Q: What does revPBE+D3 give for CsGdCdSe3 in Cmcm (remark: in its own antiferromagnetic order)?
A: The net magnetization is 0.00 μB per atom.

Experimentally, GdRh2 (Fd-3m) has a saturation moment per atom of 2.27 μB (cubic Laves).
Q: What does revPBE+D3 give for cubic Laves phase GdRh2?
A: The net magnetization is 2.34 μB per atom.

Q: What does BEEF-vdW give for marcasite FeTe2?
A: The net magnetization is 0.00 μB per atom.

Task: estimate the AM05 result for Sc3CrO6 in R-3.
Answer: net magnetization 0.30 μB per atom

Task: estimate the r²SCAN result for CsOs2O6 in Fd-3m (remark: in its own antiferromagnetic order).
Answer: net magnetization 0.00 μB per atom

In the lab, PbFe12O19 (P63/mmc) shows a saturation moment per atom of 0.613 μB (M-type hexagonal ferrite, per formula unit, at 0 K).
Q: What does PBE+U give for PbFe12O19 in P63/mmc?
A: The net magnetization is 0.62 μB per atom.

Q: What does rev-vdW-DF2 give for CoB in Pnma?
A: The net magnetization is 0.00 μB per atom.

Q: What does PBE0 give for GdC2 in I4/mmm (remark: in its own antiferromagnetic order)?
A: The net magnetization is 0.00 μB per atom.

Q: What does vdW-DF3-opt2 give for dwornikite (NiSO4·H2O) (remark: in its own antiferromagnetic order)?
A: The net magnetization is 0.00 μB per atom.

Experimentally, CrCl3 (R-3) has a saturation moment per atom of 0.72 μB (in a saturating field, magnetometry).
Task: estimate the r2SCAN+D4 result for monoclinic CrCl3.
Answer: net magnetization 0.75 μB per atom

Q: What does BLYP give for CaCuP2O7 in P21/c (remark: in its own antiferromagnetic order)?
A: The net magnetization is 0.00 μB per atom.

Experiment gives Cu2MnIn (Fm-3m) a saturation moment per atom of 0.988 μB (Heusler, 0 K).
Q: What does PBE0 give for Cu2MnIn in Fm-3m?
A: The net magnetization is 1.05 μB per atom.

As measured, GdPt (Pnma) has a saturation moment per atom of 3.35 μB (polycrystal, 4.2 K, spontaneous magnetization).
Task: estimate the PBE+D3 result for GdPt in Pnma (remark: in its own antiferromagnetic order).
Answer: net magnetization 0.00 μB per atom

Q: What does r2SCANh give for MgNi3C in Pm-3m?
A: The net magnetization is 0.17 μB per atom.

Q: What does r2SCANh give for BaFeSi4O10 in P4/ncc (remark: in its own antiferromagnetic order)?
A: The net magnetization is 0.00 μB per atom.

Measurements on EuIrGe3 (I4mm) find a saturation moment per atom of 1.4 μB (single crystal, in a saturating field, high-field magnetization).
Q: What does AM05 give for EuIrGe3 in I4mm (remark: in its own antiferromagnetic order)?
A: The net magnetization is 0.00 μB per atom.

Q: What does r2SCAN+D3 give for alpha-Co2Si?
A: The net magnetization is 0.50 μB per atom.

In the lab, Fe (Im-3m) shows a saturation moment per atom of 2.216 μB (α, bcc).
Task: estimate the r2SCAN+D3 result for α-Fe.
Answer: net magnetization 2.64 μB per atom

Task: estimate the BEEF-vdW result for CeRhIn5 in P4/mmm (remark: in its own antiferromagnetic order).
Answer: net magnetization 0.00 μB per atom

Q: What does BLYP give for L10 TiRh?
A: The net magnetization is 0.00 μB per atom.

Task: estimate the PBE0 result for beta-Ti3Au in Pm-3n.
Answer: net magnetization 0.03 μB per atom

Task: estimate the AM05 result for PbTaSe2 in P-6m2.
Answer: net magnetization 0.00 μB per atom

Q: What does HSE06+D3 give for BaCoF4 in Cmc21 (remark: in its own antiferromagnetic order)?
A: The net magnetization is 0.00 μB per atom.

In experiments on FeF2 (amorphous), the saturation moment per atom is 1.3 μB (film, approximate; saturated at high field, below 21 K, magnetization).
Task: estimate the vdW-DF2 result for rutile-type FeF2 (remark: in its own antiferromagnetic order).
Answer: net magnetization 0.00 μB per atom